Formula  Symmetry  System  Functional  Remark  Result  observed
CaWO4  P2/c, #13  -  LDA  doubtful: it includes the strain energy of another functional's geometry  formation energy from the elements -2.99 eV per atom  CaWO4 (tetragonal, I41/a): formation enthalpy -1640.2 kJ/mol (298 K)
Ni2RhAl5  Imm2, #44  -  BEEF-vdW  -  DOS within ~0.2 eV of E_F 0.330 states/eV per atom  -
Y4HfTi3O14  R-3m, #166  -  r2SCAN  -  formation energy from the elements -3.76 eV per atom  -
C14H8O2  P21/c, #14  pressure: 1.5 GPa  MS1  doubtful  direction-averaged hole mass m_h (harmonic mean) 2.275 m_0  -
Ti2CoPt2CuAl2  P-4m2, #115  -  LDA  not the ground state  magnetic moment per atom 0.18 Bohr magnetons per atom  -
HfRuRhIn  P-43m, #215  biaxially strained by +1.5% in the (111) plane  PBEsol  -  strain energy per atom 8.345 meV/atom; mean in-plane normal stress in the tension-positive convention 5.541 GPa  -
Ca2SmIr  Cmcm, #63  -  SevenNet-0 (machine-learned potential)  -  cell volume per atom 30.0 Å³/atom  -
CuVF6  R-3  -  HSE06  -  electron band mass 2.28 m_0  -
Ti5Co6Cu  Immm  -3% uniaxial strain along [001]  HSE06  -  cell volume per atom 12.2 Å³/atom  -
ZnNi2Br6  P-31m  -  HLE16  -  maximum local spin moment 1.277 μ_B  -
Mn2C  Pnnm, #58  uniaxial [010] strain of +1.6%  SCAN  doubtful  cell volume per atom 10.4 Å³/atom  -
HgZr2Mo  P4/mmm, #123  -  PET-OMat-S (machine-learned potential)  -  compression modulus 103 GPa  -
Ba2LaTaO6  C2/m  +1% uniaxial strain along [100]  PBEsol  -  cell volume per atom 15.9 Å³/atom  -
Rb2K2HgP2  R-3m  -  r2SCAN  -  cell volume per atom 38.0 Å³/atom  -
SnTiPtSe6  P312, #149  -  rev-vdW-DF2  -  cell volume per atom 23.8 Å³/atom  -
rock-salt SnTe  -  uniaxial [111] strain of +0.5%  r2SCAN  -  cell volume per atom 32.5 Å³/atom  unstrained SnTe (Fm-3m): volume 31.11 Å³/atom (diffraction)
tetragonal Mo5Si3  I4/mcm  -0.75% uniaxial strain along [110]  r2SCAN  -  mean ε_trans 0.205 %  -
Ca2AuP  R3m, #160  -  PET-OMat-S (machine-learned potential)  -  frequency of the lowest Γ-point optical mode (negative values denote imaginary frequencies) 62.40 cm^-1  -
Pb3SnS4  Cmmm, #65  pressure: 6 GPa  r2SCAN  -  a-axis lattice constant 8.160 Å; length of lattice vector b 11.53 Å; c-axis lattice parameter 4.074 Å; density 7.528 g cm⁻³; avg. NN distance r_NN 2.862 Å; minimum first-shell coordination distance d_min of S 2.842 Å  -
Ba2TlNbO6  R-3, #148  uniaxial [0001] strain of +0.8%  mBJ  -  calculated smallest valence-to-conduction band gap at the same k-point 3.379 eV  -
RuCu3Ni5  I-4m2, #119  -  r2SCAN  -  formation energy from the elements 0.63 eV per atom  -
Co7Si  Fm-3m, #225  -  r2SCAN  -  DOS within ~0.2 eV of E_F 0.605 states/eV per atom; degree of spin polarisation around E_F -42.71 %; maximum local spin moment 1.837 μ_B  -
N  P21  -  r²SCAN+D3(BJ)  -  minimum first-shell coordination distance d_min of N 1.107 Å; maximum first-shell N–neighbour separation r_max 1.107 Å  -
Cu5Zn4In  P4/mmm  -  MACE-MPA-0 (machine-learned potential)  -  cell volume per atom 13.8 Å³/atom  -
NbV2Si  Ama2, #40  -  HSE06  -  formation energy from the elements -0.46 eV per atom  -
PdPtBi2O8  P2/m  -0.5% biaxial strain in the (100) plane  PET-OMAD-S (machine-learned potential)  -  cell volume per atom 12.9 Å³/atom  -
TaC  F-43m, #216  -  MACE-MPA-0 (machine-learned potential)  -  cell volume per atom 13.8 Å³/atom  TaC (Fm-3m): volume 11.04 Å³/atom (diffraction)
AgH2OCl  Pmma, #51  biaxially strained by +2% in the (001) plane  MGGAC  -  calculated smallest valence-to-conduction band gap at the same k-point 2.335 eV  -
La2Pd  Pnma, #62  -  r2SCAN  -  cell volume per atom 29.3 Å³/atom  -
ZrVW  Imma, #74  -  optB86b-vdW  -  cell volume per atom 17.3 Å³/atom  -
SrCaZnS3  Cmcm, #63  in the unit cell of BaCaZnS3  HSE12s  -  calculated smallest valence-to-conduction band gap at the same k-point 3.480 eV  -
Cd2SnSTeSe  Cmcm, #63  -  PBEsol  -  cell volume per atom 24.3 Å³/atom  -